{"formula": "hexagonal CsPbCO₃H", "sg": "No. 187", "xc": "HSE06@PBE", "theoretical E_g [eV]": 1.81}
{"formula": "rhombohedral AgBC₄PN₃", "sg": "No. 160", "case": "-1.2% strain applied along the [112̄0] axis", "xc": "DFT-PBEsol", "theoretical E_g [eV]": 3.64}
{"formula": "Ge2SSe", "sg": "R3m", "measured": "Ge2SSe (alloy, Pnma): band gap = 1.38 eV (polarised absorption and photoreflectance)", "xc": "DFT-HSE06", "theoretical E_g [eV]": 0.68}
{"formula": "triclinic ordered CsAl₀.₅Ga₀.₅C₂O₆", "sg": "No. 2", "case": "+1% strain applied along the [100] axis", "xc": "DFT-HSE06", "theoretical E_g [eV]": 6.13}
{"formula": "hexagonal Ru₃GaGe₂", "sg": "No. 191", "case": "P6/mmm-ordered, unlike-pair fraction 30%", "xc": "DFT-PBEsol", "theoretical E_g [eV]": 0.00}
{"formula": "scheelite-type yttrium orthovanadate", "sg": "No. 88", "case": "(100) biaxial strain, ε_∥ = +2.4%, ε_⊥ = 0", "measured": "unstrained YVO4 (I41/amd): band gap = 3.5 eV", "xc": "WC", "theoretical E_g [eV]": 2.84}
{"formula": "orthorhombic ordered CuIn₀.₅Ga₀.₅Te₂", "sg": "No. 42", "measured": "CuIn0.5Ga0.5Te2 (alloy, I-42d): band gap = 1.27 eV (film, optical absorption)", "xc": "B1WC", "theoretical E_g [eV]": 0.84}
{"formula": "hexagonal NbMo₃Co₃", "sg": "No. 187", "case": "uniaxial [112̄0] strain of -2.25%, laterally clamped", "xc": "HSEsol", "theoretical E_g [eV]": 0.00}
{"formula": "orthorhombic Cs₂SeS₂", "sg": "No. 36", "case": "-2% strain applied along the [001] axis", "xc": "DFT-PBEsol", "theoretical E_g [eV]": 1.07}
{"formula": "PtHgF6", "sg": "R-3", "case": "+1.6% uniaxial strain along [0001]", "xc": "DFT (LDA)", "theoretical E_g [eV]": 1.52}
{"formula": "tetragonal Bi₃O₄I", "sg": "No. 123", "xc": "DFT-HSE06", "theoretical E_g [eV]": 2.14}
{"formula": "tetragonal Mn₅Fe₄Rh", "sg": "No. 123", "xc": "DFT-PBEsol", "theoretical E_g [eV]": 0.00}
{"formula": "orthorhombic cesium lead tribromide", "xc": "LAK", "theoretical E_g [eV]": 3.44}
{"formula": "orthorhombic CaIrAu", "sg": "No. 74", "xc": "r2SCAN+rVV10", "theoretical E_g [eV]": 0.00}
{"formula": "monoclinic C₁₄H₂₀AgF₁₂N₂O₂", "sg": "No. 13", "xc": "HSE06+D3(BJ)", "remark": "doubtful: the cells may be in different spin or electronic states, so their differences needn't come from the stated change", "theoretical E_g [eV]": 0.00}
{"formula": "tetragonal xenon difluoride", "sg": "No. 139", "case": "at 2 gigapascals", "xc": "DFT (LDA)", "theoretical E_g [eV]": 2.54}
{"formula": "cubic PuRh₃", "sg": "No. 221", "case": "(111) biaxial strain, ε_∥ = +3.6%, ε_⊥ = 0", "measured": "unstrained PuRh3 (AuCu3 type, Pm-3m): band gap = 0 eV (metallic, no gap)", "xc": "DFT-HSE06", "theoretical E_g [eV]": 0.00}
{"formula": "B6As5Sb", "sg": "Cm", "case": "on the lattice of B6P5Sb", "xc": "DFT-HSE06", "theoretical E_g [eV]": 1.29}
{"formula": "rhombohedral Rh₃Ni₂", "sg": "No. 166", "xc": "DFT-r2SCAN", "theoretical E_g [eV]": 0.00}
{"formula": "Hf2RhNi3Al2", "sg": "P3m1", "xc": "DFT-PBEsol", "theoretical E_g [eV]": 0.00}
{"formula": "tetragonal Mn₃CoNi₄", "sg": "No. 123", "case": "-3% (001) biaxial strain", "xc": "DFT-r2SCAN", "theoretical E_g [eV]": 0.00}
{"formula": "triclinic Pb₄Sb₆S₁₃", "sg": "No. 1", "xc": "DFT (LDA)", "theoretical E_g [eV]": 0.91}
{"formula": "orthorhombic Ca₂TiSe₄", "sg": "No. 65", "xc": "DFT-PBEsol", "theoretical E_g [eV]": 0.24}
{"formula": "SrScF5", "sg": "Immm", "xc": "DFT-HSE06", "theoretical E_g [eV]": 8.96}
{"formula": "cubic BaYPd₄", "sg": "No. 216", "xc": "MS2", "theoretical E_g [eV]": 0.00}
{"formula": "monoclinic ordered Sc₀.₂₅Ga₀.₂₅Al₀.₅N", "sg": "No. 6", "case": "Pm-ordered, unlike-pair fraction 46%", "xc": "GW (G0W0@HSE06)", "theoretical E_g [eV]": 5.04}
{"formula": "tetragonal IrAl₈", "sg": "No. 139", "case": "at 5 gigapascals", "xc": "DFT-HSE06", "theoretical E_g [eV]": 0.00}
{"formula": "orthorhombic silver difluoride", "sg": "No. 64", "case": "(010) biaxial strain, ε_∥ = +1.5%, ε_⊥ = 0", "measured": "unstrained AgF2 (alpha-AgF2, Pbca): band gap = 2.2 eV (ceramic, spectroscopic ellipsometry)", "xc": "rVV10", "theoretical E_g [eV]": 0.00}
{"formula": "monoclinic MgAgGaSe₃", "sg": "No. 8", "xc": "r2SCAN0", "theoretical E_g [eV]": 2.19}
{"formula": "tetragonal ordered Cd₀.₂Zn₀.₈O", "sg": "No. 139", "xc": "vdW-DF-C09", "remark": "doubtful: the gap is so narrow that the bands may be crossed or inverted", "theoretical E_g [eV]": 0.05}
{"formula": "rhombohedral Pd₂Te₃", "sg": "No. 166", "xc": "HSE06+D3(BJ)", "theoretical E_g [eV]": 0.00}
{"formula": "tetragonal ordered Ta₂.₅Nb₀.₅Si₂", "sg": "No. 83", "xc": "PBEsol+DMFT", "theoretical E_g [eV]": 0.00}